Computed values

## Sc<sub>3</sub>GeS<sub>2</sub> (space group Immm)
DFT-r2SCAN results
ħΩ_p: 4.1 eV
r.m.s. band velocity at the Fermi level: 0.66 ×10⁶ m/s
logarithmic moment ω<sub>ln</sub> of the Eliashberg function: 25 meV
λ-weighted rms phonon frequency √⟨ω²⟩: 28 meV
electron-phonon coupling constant λ times mean square phonon energy: 180 meV²
phonon energy at which the cumulative electron-phonon coupling λ(ω) reaches half its total: 28 meV

## zirconium nickel germanide (Zr<sub>3</sub>Ni<sub>4</sub>Ge<sub>4</sub>) (space group Immm)
DFT-r2SCAN results
ħΩ_p: 1.8 eV
r.m.s. band velocity at the Fermi level: 0.25 ×10⁶ m/s
N(E<sub>F</sub>) for both spins: 0.30 per eV per atom
λ<sub>e</sub>-ph: 0.21
electron-phonon coupling parameter for transport: 0.16
phonon energy at 50% of the integrated transport EPC strength λ<sub>tr</sub>: 19 meV

## YAu<sub>2</sub> intermetallic (space group I4/mmm)
PBEsol + SOC results
plasma energy ħω_p along a: 4.8 eV
Drude plasma energy ħω_p in the c direction: 4.7 eV

## calcium silicide (CaSi<sub>3</sub>) (space group I4/mmm)
DFT-r2SCAN results
plasma energy ħω_p along a: 5.2 eV
Drude plasma energy ħω_p in the c direction: 2.9 eV

## yttrium boride (YB) (space group R-3m)
DFT-r2SCAN results
plasma energy ħω_p along a: 4.5 eV
Drude plasma energy ħω_p in the c direction: 3.3 eV

## CoGe2 (space group Cmce)
DFT-r2SCAN results
ħΩ_p: 3.6 eV
r.m.s. band velocity at the Fermi level: 0.46 ×10⁶ m/s
logarithmic moment ω<sub>ln</sub> of the Eliashberg function: 19 meV
λ-weighted rms phonon frequency √⟨ω²⟩: 22 meV
electron-phonon coupling constant λ times mean square phonon energy: 110 meV²
phonon energy at which the cumulative electron-phonon coupling λ(ω) reaches half its total: 21 meV

## PtSi (space group I4/mcm)
PBEsol + SOC results
ħΩ_p: 2.8 eV
r.m.s. band velocity at the Fermi level: 0.62 ×10⁶ m/s
logarithmic moment ω<sub>ln</sub> of the Eliashberg function: 13 meV
λ-weighted rms phonon frequency √⟨ω²⟩: 25 meV
electron-phonon coupling constant λ times mean square phonon energy: 120 meV²
phonon energy at which the cumulative electron-phonon coupling λ(ω) reaches half its total: 11 meV
experiment: PtSi (Pnma): plasma energy 3.69 eV (film, IR ellipsometry)

## PtGa intermetallic (space group P2<sub>1</sub>3)
DFT-r2SCAN results
ħΩ_p: 3.3 eV
r.m.s. band velocity at the Fermi level: 0.55 ×10⁶ m/s
logarithmic moment ω<sub>ln</sub> of the Eliashberg function: 12 meV
λ-weighted rms phonon frequency √⟨ω²⟩: 15 meV
electron-phonon coupling constant λ times mean square phonon energy: 54 meV²
phonon energy at which the cumulative electron-phonon coupling λ(ω) reaches half its total: 11 meV

## WN (space group Cm)
DFT-r2SCAN results
ħΩ_p: 2.3 eV
r.m.s. band velocity at the Fermi level: 0.47 ×10⁶ m/s
N(E<sub>F</sub>) for both spins: 0.10 per eV per atom
λ<sub>e</sub>-ph: 0.14
electron-phonon coupling parameter for transport: 0.16
phonon energy at 50% of the integrated transport EPC strength λ<sub>tr</sub>: 22 meV

## cubic Laves phase LuAl<sub>2</sub> (space group Fd-3m)
DFT-r2SCAN results
ħΩ_p: 4.3 eV
r.m.s. band velocity at the Fermi level: 0.50 ×10⁶ m/s
N(E<sub>F</sub>) for both spins: 0.55 per eV per atom
λ<sub>e</sub>-ph: 0.35
electron-phonon coupling parameter for transport: 0.35
phonon energy at 50% of the integrated transport EPC strength λ<sub>tr</sub>: 22 meV

## TiMo<sub>4</sub> intermetallic (space group R-3m)
DFT-r2SCAN results
plasma energy ħω_p along a: 6.1 eV
Drude plasma energy ħω_p in the c direction: 4.9 eV

## copper zinc germanide (Cu<sub>6</sub>ZnGe) (space group P-6m2)
DFT-r2SCAN results
ħΩ_p: 7.0 eV
r.m.s. band velocity at the Fermi level: 0.88 ×10⁶ m/s
logarithmic moment ω<sub>ln</sub> of the Eliashberg function: 15 meV
λ-weighted rms phonon frequency √⟨ω²⟩: 17 meV
electron-phonon coupling constant λ times mean square phonon energy: 88 meV²
phonon energy at which the cumulative electron-phonon coupling λ(ω) reaches half its total: 15 meV

## La<sub>8</sub>AsSe<sub>3</sub>S<sub>4</sub> (space group R-3m)
DFT-r2SCAN results
ħΩ_p: 3.3 eV
r.m.s. band velocity at the Fermi level: 0.50 ×10⁶ m/s
N(E<sub>F</sub>) for both spins: 0.47 per eV per atom
λ<sub>e</sub>-ph: 0.32
electron-phonon coupling parameter for transport: 0.36
phonon energy at 50% of the integrated transport EPC strength λ<sub>tr</sub>: 12 meV

## Y<sub>4</sub>Ru<sub>3</sub>Zn intermetallic (space group P4/mmm)
DFT-r2SCAN results
ħΩ_p: 4.4 eV
r.m.s. band velocity at the Fermi level: 0.54 ×10⁶ m/s
logarithmic moment ω<sub>ln</sub> of the Eliashberg function: 14 meV
λ-weighted rms phonon frequency √⟨ω²⟩: 16 meV
electron-phonon coupling constant λ times mean square phonon energy: 58 meV²
phonon energy at which the cumulative electron-phonon coupling λ(ω) reaches half its total: 14 meV

## zirconium oxide (Zr<sub>3</sub>O) (space group R32)
DFT-r2SCAN results
ħΩ_p: 1.7 eV
r.m.s. band velocity at the Fermi level: 0.24 ×10⁶ m/s
logarithmic moment ω<sub>ln</sub> of the Eliashberg function: 18 meV
λ-weighted rms phonon frequency √⟨ω²⟩: 22 meV
electron-phonon coupling constant λ times mean square phonon energy: 120 meV²
phonon energy at which the cumulative electron-phonon coupling λ(ω) reaches half its total: 18 meV

## La<sub>5</sub>AsTe<sub>4</sub> (space group I4/mmm)
DFT-r2SCAN results
ħΩ_p: 3.9 eV
r.m.s. band velocity at the Fermi level: 0.58 ×10⁶ m/s
logarithmic moment ω<sub>ln</sub> of the Eliashberg function: 9.8 meV
λ-weighted rms phonon frequency √⟨ω²⟩: 11 meV
electron-phonon coupling constant λ times mean square phonon energy: 47 meV²
phonon energy at which the cumulative electron-phonon coupling λ(ω) reaches half its total: 9.9 meV

## scandium silicide (ScSi<sub>3</sub>) (space group Cmcm)
DFT-r2SCAN results
ħΩ_p: 5.4 eV
r.m.s. band velocity at the Fermi level: 0.78 ×10⁶ m/s
logarithmic moment ω<sub>ln</sub> of the Eliashberg function: 25 meV
λ-weighted rms phonon frequency √⟨ω²⟩: 28 meV
electron-phonon coupling constant λ times mean square phonon energy: 390 meV²
phonon energy at which the cumulative electron-phonon coupling λ(ω) reaches half its total: 25 meV

## HfTiN2 (space group R-3m)
DFT-r2SCAN results
ħΩ_p: 7.1 eV
r.m.s. band velocity at the Fermi level: 0.72 ×10⁶ m/s
N(E<sub>F</sub>) for both spins: 0.39 per eV per atom
λ<sub>e</sub>-ph: 0.79
electron-phonon coupling parameter for transport: 1.08
phonon energy at 50% of the integrated transport EPC strength λ<sub>tr</sub>: 25 meV

## BaAu<sub>2</sub> intermetallic (space group P6/mmm)
PBEsol + SOC results
ħΩ_p: 4.2 eV
r.m.s. band velocity at the Fermi level: 0.73 ×10⁶ m/s
N(E<sub>F</sub>) for both spins: 0.34 per eV per atom
λ<sub>e</sub>-ph: 0.30
electron-phonon coupling parameter for transport: 0.29
phonon energy at 50% of the integrated transport EPC strength λ<sub>tr</sub>: 5.8 meV

## CaCu5 (space group P6/mmm)
DFT-r2SCAN results
ħΩ_p: 6.5 eV
r.m.s. band velocity at the Fermi level: 0.81 ×10⁶ m/s
N(E<sub>F</sub>) for both spins: 0.37 per eV per atom
λ<sub>e</sub>-ph: 0.21
electron-phonon coupling parameter for transport: 0.22
phonon energy at 50% of the integrated transport EPC strength λ<sub>tr</sub>: 14 meV

## scandium cobalt boride (ScCoB<sub>4</sub>) (space group Pbam)
DFT-PBEsol results
ħΩ_p: 2.9 eV
r.m.s. band velocity at the Fermi level: 0.29 ×10⁶ m/s
N(E<sub>F</sub>) for both spins: 0.32 per eV per atom
λ<sub>e</sub>-ph: 0.35
electron-phonon coupling parameter for transport: 0.35
phonon energy at 50% of the integrated transport EPC strength λ<sub>tr</sub>: 51 meV

## titanium osmium phosphide (TiOsP) (space group P-62m)
PBEsol + SOC results
plasma energy ħω_p along a: 1.7 eV
Drude plasma energy ħω_p in the c direction: 4.0 eV

## Sc<sub>8</sub>As<sub>4</sub>S<sub>3</sub> (space group C2/m)
DFT-r2SCAN results
ħΩ_p: 2.9 eV
r.m.s. band velocity at the Fermi level: 0.37 ×10⁶ m/s
logarithmic moment ω<sub>ln</sub> of the Eliashberg function: 22 meV
λ-weighted rms phonon frequency √⟨ω²⟩: 25 meV
electron-phonon coupling constant λ times mean square phonon energy: 190 meV²
phonon energy at which the cumulative electron-phonon coupling λ(ω) reaches half its total: 22 meV

## HfRh<sub>3</sub>Zn<sub>2</sub> intermetallic (space group P-3m1)
PBEsol + SOC results
ħΩ_p: 3.9 eV
r.m.s. band velocity at the Fermi level: 0.52 ×10⁶ m/s
N(E<sub>F</sub>) for both spins: 0.30 per eV per atom
λ<sub>e</sub>-ph: 0.13
electron-phonon coupling parameter for transport: 0.15
phonon energy at 50% of the integrated transport EPC strength λ<sub>tr</sub>: 16 meV

## WC-type molybdenum phosphide
DFT-r2SCAN results
ħΩ_p: 5.5 eV
r.m.s. band velocity at the Fermi level: 0.67 ×10⁶ m/s
N(E<sub>F</sub>) for both spins: 0.37 per eV per atom
λ<sub>e</sub>-ph: 0.28
electron-phonon coupling parameter for transport: 0.34
phonon energy at 50% of the integrated transport EPC strength λ<sub>tr</sub>: 25 meV

## Zr3Ga5 (space group Cmcm)
DFT-r2SCAN results
plasma energy ħω_p along a: 2.9 eV
b-axis plasma energy: 3.0 eV
Drude plasma energy ħω_p in the c direction: 3.5 eV

## lithium barium germanide (LiBaGe<sub>2</sub>) (space group Pnma)
DFT-r2SCAN results
plasma energy ħω_p along a: 3.6 eV
b-axis plasma energy: 3.4 eV
Drude plasma energy ħω_p in the c direction: 0.85 eV

## Ga2Ti5N3 (space group R-3m)
DFT-r2SCAN results
ħΩ_p: 2.9 eV
r.m.s. band velocity at the Fermi level: 0.27 ×10⁶ m/s
logarithmic moment ω<sub>ln</sub> of the Eliashberg function: 34 meV
λ-weighted rms phonon frequency √⟨ω²⟩: 43 meV
electron-phonon coupling constant λ times mean square phonon energy: 1000 meV²
phonon energy at which the cumulative electron-phonon coupling λ(ω) reaches half its total: 32 meV

## barium magnesium gallium silicide (BaMg<sub>2</sub>GaSi) (space group I4mm)
DFT-r2SCAN results
ħΩ_p: 3.7 eV
r.m.s. band velocity at the Fermi level: 0.65 ×10⁶ m/s
logarithmic moment ω<sub>ln</sub> of the Eliashberg function: 16 meV
λ-weighted rms phonon frequency √⟨ω²⟩: 20 meV
electron-phonon coupling constant λ times mean square phonon energy: 110 meV²
phonon energy at which the cumulative electron-phonon coupling λ(ω) reaches half its total: 14 meV

## Cu7Ge (space group Fm-3m)
DFT-r2SCAN results
ħΩ_p: 6.3 eV
r.m.s. band velocity at the Fermi level: 0.88 ×10⁶ m/s
logarithmic moment ω<sub>ln</sub> of the Eliashberg function: 16 meV
λ-weighted rms phonon frequency √⟨ω²⟩: 18 meV
electron-phonon coupling constant λ times mean square phonon energy: 67 meV²
phonon energy at which the cumulative electron-phonon coupling λ(ω) reaches half its total: 16 meV

## lithium silver germanide (LiAg<sub>2</sub>Ge) (space group Fm-3m)
DFT-r2SCAN results
ħΩ_p: 6.7 eV
r.m.s. band velocity at the Fermi level: 1.08 ×10⁶ m/s
N(E<sub>F</sub>) for both spins: 0.24 per eV per atom
λ<sub>e</sub>-ph: 0.52
electron-phonon coupling parameter for transport: 0.52
phonon energy at 50% of the integrated transport EPC strength λ<sub>tr</sub>: 7.7 meV

## NiCuAuZn intermetallic (space group Pmmm)
PBEsol + SOC results
plasma energy ħω_p along a: 5.7 eV
b-axis plasma energy: 5.3 eV
Drude plasma energy ħω_p in the c direction: 3.8 eV